First-principles data

- GeSi2N4 (Cc), neutral Cu interstitial, 28-atom cell, from the pure elements: DFT-PBE defect formation energy 7.1 eV
- SrPt2 intermetallic (Fd-3m, no. 227): revTPSS density of electronic states g(E) within roughly 0.4 eV on either side of the Fermi level 0.565 states/eV per atom
- Pb4CdSTe4 (Cm, no. 8), neutral antisite Cd on the Pb sublattice (Cd_Pb) (site 1 of 4), calculated in a cell of 30 atoms: DFT-r2SCAN average outward displacement of the defect's nearest neighbors -0.172 Å, largest displacement magnitude among host-lattice atoms 0.237 Å
- Sb2SeTe2 (P1, no. 1), neutral Se self-interstitial (Se_i), 30-atom supercell, elemental reference states: PBE+D3(BJ) (remark: doubtful: it includes the strain energy of another functional's geometry) defect formation energy 0.6 eV
- Ga4Se3S, two-dimensional (2D) nanosheet: PBE+D4 (remark: doubtful: it includes the strain energy of another functional's geometry) ΔE_mix vs. isostructural 2D GaSe and 2D GaS 4.799 meV atom⁻¹
- magnesium zinc telluride (MgZn2Te3), (100) surface slab, ~11 Å thick ({110} of the parent cubic lattice), outermost Te replaced by Se: DFT (LDA) ionization potential (IP) 5.6 eV
- CdZnSSe (P3m1, no. 156), (11-20) facet, film 4.1 angstroms in thickness: HSE06@PBE E_vac − E_CBM 3.4 eV
- titanium platinum silicide (TiPtSi2) (Pmn2_1, no. 31), (1 0 0) facet, film 8.0 angstroms in thickness: RPBE WF 4.1 eV
- Ga3PBi2 (Imm2, no. 44), (1 0 0) facet, film 6.4 angstroms in thickness: DFT (LDA) WF 4.8 eV
- Sn4SSe7 (C2, no. 5): DFT-HSE06 calculated band-gap energy 2.3 eV
- Zr2TaC3 (I4/mmm), (001) surface, 6.9 Å film: DFT-PBEsol ⟨d_NN⟩ 2.216 Å, vertical distance between the film's topmost and bottommost nuclei 4.481 Å, closest atom–atom distance 2.191 Å
- In4AsSb3 (Amm2, no. 38): DFT (LDA) highest zone-center phonon frequency of the computed cell 201.7 cm-1
- ZrNi5 intermetallic (F-43m, no. 216), neutral vacant Zr site (Va_Zr), calculated in a cell of 24 atoms: optB88-vdW (remark: doubtful) density of electronic states g(E) within roughly 0.4 eV on either side of the Fermi level 1.335 states/eV per atom
- gamma-Ge3N4 (Fd-3m, no. 227): DFT (LDA) lattice constant a 8.175 Å; vs experimental value: a = 8.213 Å (γ, spinel)
- Cd2AsI (R3m), (11-20) surface, 9.0 Å film: DFT-PBE ionization potential (IP) 5.1 eV
- WGeSi (P4/mmm, no. 123): WC calculated band-gap energy 0.0 eV
- CuAl3 intermetallic (R-3m, no. 166), (0 1 0) facet, film 8.4 angstroms in thickness: DFT-r2SCAN calculated band-gap energy 0.0 eV
- zinc-blende AlP (F-43m): DFT-PBEsol static dielectric constant κ 11; vs experimental value: static permittivity = 9.8 (300 K)
- AuPb2 (I4/mcm): DFT-r2SCAN density of electronic states g(E) within roughly 0.4 eV on either side of the Fermi level 0.375 states/eV per atom
- half-Heusler MgAuSn, neutral vacant Sn site (Va_Sn), 24-atom supercell, elemental reference states: DFT-PBEsol defect formation energy 1.9 eV
- InGaSeTe (Cm, no. 8): PBE+D3(BJ) E_f -0.4 eV/atom
- calcium osmium hydride (Ca2OsH6) (Fm-3m, no. 225), (1 1 1) facet, film 16.5 angstroms in thickness: DFT-PBE calculated band-gap energy 2.6 eV
- HfZr2TiSi4 (Pm): DFT (LDA) calculated band-gap energy 0.0 eV
- cubic LiI, (1 1 0) facet, film 4.2 angstroms in thickness: LAK calculated band-gap energy 4.3 eV; vs experimental value: bulk LiI (Fm-3m): band gap = 6.4 eV